With DFT-LDA, we obtain for TePBr [P3m1] a ΔH_f of -0.26 eV per atom. Calculations on rhombohedral TlBiSe2 [R3m, No. 160] with AFQMC yield an E_coh per atom of 3.022 eV per atom. With r2SCAN meta-GGA, we obtain for orthorhombic Hf4PtZn [Cmmm, No. 65] a density of states N(E) averaged over approximately E_F ± 0.2 eV of 0.605 states/eV per atom. Calculations on orthorhombic MgZn2O3 [Immm, No. 71] with r2SCAN meta-GGA yield a density of 5.865 g/cm³, a mean distance to the closest neighbouring atom of 2.113 Å, a unit-cell parameter a of 3.007 Å, a lattice constant b of 4.246 Å, a lattice parameter c of 9.004 Å and an average nearest-neighbor distance at the 4-coordinate Zn site of 2.127 Å. With SevenNet-0 (machine-learned potential), we obtain for β-Co2As2O7 [C2/m] (at 10 GPa) an average volume per atom of 11.2 Å³ per atom. In experiments on Co2As2O7 (P-1) at ambient pressure, the volume is 11.81 Å³/atom (295 K, diffraction). With PET-OMAD-S (machine-learned potential), we obtain for rhombohedral LuAlB2O6 [R-3, No. 148] (remark: without LO-TO splitting) a highest optical phonon frequency at Γ of 1230 cm-1. Calculations on tetragonal TiCoAgCu [P4mm, No. 99] with HSEsol yield a calculated E_g of 0.00 eV. With r2SCAN meta-GGA, we obtain for monoclinic MnRuP4 [P2/m, No. 10] a magnetization M of 0.17 μ_B/atom. With r2SCAN+SOC, we obtain for rhombohedral Ta2W4Ru [R-3m, No. 166] an average volume per atom of 16.1 Å³ per atom. With HSE06 hybrid DFT, we obtain for trigonal Al3BN2P2 [P3m1, No. 156] an average volume per atom of 13.1 Å³ per atom. With MEAM (force field), we obtain for 33R-SiC ((0001) in-plane biaxial strain of +3%) an average volume per atom of 10.9 Å³ per atom. As measured, unstrained SiC (P3m1) has a volume of 10.33 Å³/atom (diffraction). With PBEsol+DMFT, we obtain for ZnBi2TiO6 [R3] a largest screened d-shell local moment in the paramagnetic phase of 0.030 μ_B and an instantaneous d-shell moment (maximum over sites) of 1.180 μ_B.